Q: What does HSE06+D3 give for wurtz-stannite Ag2CdGeS4?
A: The formation energy is -0.42 eV per atom.

Q: What does revTPSS give for Pd5Sr4Zn3 (P-6m2, #187)?
A: The formation energy is -0.40 eV per atom.

Q: What does r2SCANh give for ordered Zr0.0625Ti0.9375S2 (R-3m, #166)?
A: The formation energy is -1.54 eV per atom.

Q: What does r2SCAN give for Zr2Mo3Co (P63/mmc)?
A: The formation energy is -0.10 eV per atom.

Q: What does r2SCAN+rVV10 give for CaIn2Te4 (R-3m, #166) (no spin)?
A: The formation energy is -0.76 eV per atom.

Task: estimate the r2SCAN result for mullite-type Al4Bi2O9.
Answer: formation energy -2.67 eV per atom

Q: What does r2SCAN+rVV10 give for CaPd2P2 (I4/mmm)?
A: The formation energy is -0.93 eV per atom.

Task: estimate the r2SCAN+U result for Cu8O16RhSr7 (I4/mmm, #139).
Answer: formation energy -1.76 eV per atom

Q: What does r2SCAN give for RuZr3 (I-42m, #121)?
A: The formation energy is -0.30 eV per atom.

Task: estimate the r2SCAN+rVV10 result for SnCl2F2 (C2/c).
Answer: formation energy -1.94 eV per atom

Q: What does r2SCAN+U give for Sr3NiV12O32 (Cm)?
A: The formation energy is -2.50 eV per atom.

Q: What does HSE06 give for Ca7CuV8O16 (C2)?
A: The formation energy is -2.60 eV per atom.

Task: estimate the r2SCAN result for Al3NiSc3Si2 (P-62m, #189).
Answer: formation energy -0.77 eV per atom

Task: estimate the r2SCAN+rVV10 result for BiRbTe3Zn (Cmcm, #63).
Answer: formation energy -0.66 eV per atom

Q: What does r2SCAN+rVV10 give for Ni2ScSn2Zr (R3m, #160)?
A: The formation energy is -0.71 eV per atom.

Task: estimate the r2SCAN+rVV10 result for C3Hf2Nb (P-3m1, #164).
Answer: formation energy -0.99 eV per atom

Q: What does HSE06 give for Ag2MgGeTe4 (I-4)?
A: The formation energy is -0.38 eV per atom.

Q: What does r2SCAN give for Ac4GeTe3 (Cmmm)?
A: The formation energy is -1.65 eV per atom.

Q: What does r2SCAN+rVV10 give for AgCuSnTe3 (Cc, #9)?
A: The formation energy is -0.14 eV per atom.

Q: What does r2SCAN+U+rVV10 give for Mn3(SeO3)4 (P-1)?
A: The formation energy is -1.29 eV per atom.

Q: What does r2SCAN+U give for B16MgNi7O32 (C2, #5)?
A: The formation energy is -2.33 eV per atom.

Task: estimate the PBEsol result for Pb3Zr5 (P6_3/mcm, #193).
Answer: formation energy -0.33 eV per atom
As measured, it has a formation enthalpy of -404 kJ/mol, or -0.524 eV per atom (give or take 0.032, by direct synthesis calorimetry).

Q: What does r2SCAN give for S10Ta4Ti (C2/m, #12)?
A: The formation energy is -1.25 eV per atom.

Task: estimate the r2SCAN result for SbSeY2 (R-3m, #166).
Answer: formation energy -1.71 eV per atom